At the GGA-PBEsol level, substitutional Sb in BC8 germanium (6.25% Sb) shows a unit-cell parameter a of 7.030 angstrom, an average distance from the dopant site to its 4 nearest neighbors of 2.690 angstrom and a volume change per atom of 3.572 %. At the DFT-LDA level, tantalum diphosphide (C2/m) (remark: doubtful: it includes the strain energy of another functional's geometry) shows a formation energy per atom of -0.8 eV/atom. According to PET-MAD-S 1.6 (machine-learned potential), halite (sodium chloride) has a volume of 22 Å^3/atom. In experiments on NaCl (Fm-3m), the volume is 22.42 Å³/atom (295 K, diffraction). At the GGA-PBEsol level, an atomically thin sheet of Mo4SSe7 (Cm) (1 layer) shows a me* of 0.51 m0. At the r2SCAN+rVV10 level, D022 titanium trialuminide (I4/mmm) shows an average DOS within approximately ±0.4 eV of the Fermi level of 0.412 states/eV per atom. At the HSE03 level, an atomically thin sheet of W3MoS6Se2 (Cm) (1 layer) shows a computed min. direct gap of 2.136 eV. According to r²SCAN, the In3P2As (11-20) surface (P3m1) (8.3 Å film) has an ionisation energy of 5.3 eV. At the MACE-MPA-0+D3(BJ) (machine-learned potential) level, Zn substituting for Sb in BiSbTe3 (R3m) (1 in 7) shows a substitutional energy of 0.1 eV. According to LAK, Nb at the Mo position in a sheet of zirconium molybdate (25% Nb) (remark: doubtful) has an ionisation energy of 8.7 eV. According to HSE06@PBE, the NaLuO2 (001) surface (I41/amd) (10.1 Å film) has an ionisation energy of 5.8 eV. According to HSE06@PBE, the zirconia (100) surface (P42/nmc) (7.1 Å film) has a computed min. direct gap of 5.344 eV. Experiment gives ZrO2 (tetragonal, P42/nmc) a smallest direct gap of 5.87 eV (film, nanostructure, 5 nm layers in Al2O3 nanolaminate, Al2O3 absorption subtracted, optical transmission and reflection). At the GGA-PBE level, the magnesium metasilicate (100) surface (C2/m) (12.6 Å film) shows a surface energy γ of 0.1 J/m². According to DFT-LDA, the TaMn2Al (110) surface (Fm-3m) (8.4 Å film) has a work function Φ of 4.9 eV. At the vdW-DF-cx level, the (11-20) surface of LiCl (P63mc) (7.9 Å film) shows an electron affinity (EA) of 1.5 eV. According to DFT-LDA, the wurtzite indium nitride (11-20) surface (7.0 Å film) has a mean distance to the closest neighbouring atom of 2.075 angstrom, a distance between the top and bottom atomic planes of the slab of 5.307 angstrom and a minimum distance between any two atoms of 2.040 angstrom. At the vdW-DF-cx level, an atomically thin sheet of bismuth telluride (R-3m) (2 layers) shows an electron affinity (EA) of 4.5 eV. As measured, Bi2Te3 (R-3m) has an electron affinity of 5.2 eV. According to AM05, the TaNbO5 (010) surface (Cm) (7.7 Å film) (remark: doubtful: it includes the strain energy of another functional's geometry) has a surface energy γ of 0.7 J/m². According to r²SCAN, a neutral S vacancy (site 1 of 4) in ZnCd3S4 (Cm) (32-atom cell, from the pure elements) has a defect formation enthalpy ΔHf of 3.0 eV. At the PET-OMAD-S+D3(BJ) (machine-learned potential) level, an atomically thin sheet of WMo2S6 (Cm) (3 layers) shows an energy of cleavage of 0.9 J/m². At the GGA-PBEsol level, the tin disulfide (001) surface (Fd-3m) (10.4 Å film) shows an ionisation energy of 6.0 eV. As measured, SnS2 (2H polytype, hexagonal layered, P-3m1) has an ionisation energy of 6.44 eV (single crystal, (001) face, 300 K, XPS valence band and secondary electron cut-off). At the PET-OMat-S (machine-learned potential) level, a neutral Zn antisite on the Cd site in Mg4CdZnO6 (P-3m1) (48-atom cell, from the pure elements) shows a defect formation enthalpy ΔHf of -0.6 eV. According to WC, Nb2ZrTiO8 (I4/mmm) (remark: doubtful: it includes the strain energy of another functional's geometry) has a formation energy referenced to the P4/mmm phases of NbZrO4 and NbTiO4 of 2.955 meV atom⁻¹. According to DFT-LDA, a (110) thin film of nickel monoaluminide (about 12 Å thick) has a work function Φ of 4.9 eV. According to SevenNet-0 (machine-learned potential), a neutral Ti antisite on the Hf site (site 1 of 2) in TiHf2NbO8 (Pmmm) (36-atom cell, from the pure elements) has a defect formation enthalpy ΔHf of 1.2 eV. At the r²SCAN level, the Pd7Se2 (010) surface (P21/c) (10.7 Å film) shows an average DOS within approximately ±0.2 eV of the Fermi level of 0.556 states/eV per atom. At the DFT-LDA level, monoclinic lanthanum tantalate shows a minimum distance between any two atoms of 1.913 angstrom. According to DFT-LDA, the GeC5 (11-20) surface (P3m1) (4.1 Å film) has a work function Φ of 5.1 eV. According to optB88-vdW, a neutral Y-on-In antisite in Y3InP4 (Pm-3m) (32-atom cell, from the pure elements) (remark: doubtful: it includes the strain energy of another functional's geometry) has a defect formation enthalpy ΔHf of -3.7 eV. According to r²SCAN, PrYH6 (P4/mmm) has a volume of 9 Å^3/atom. According to HSE06@PBE, the (11-20) surface of GaAlAsSb (P3m1) (6.3 Å film) has a computed bandgap of 1.0 eV. According to GGA-PBEsol, Al at the Cu position in CuCr2Se4 (I41/amd) (1 in 4) has a unit-cell parameter a of 7.276 angstrom, a length of lattice vector c of 10.28 angstrom, an average distance from the dopant site to its 4 nearest neighbors of 2.397 angstrom and a volume change per atom of 2.186 %. According to GGA-PBE, La at the Zr position in HfZrSnS6 (P3m1) (1 in 4) (remark: doubtful: it includes the strain energy of another functional's geometry) has a substitutional energy of 1.6 eV.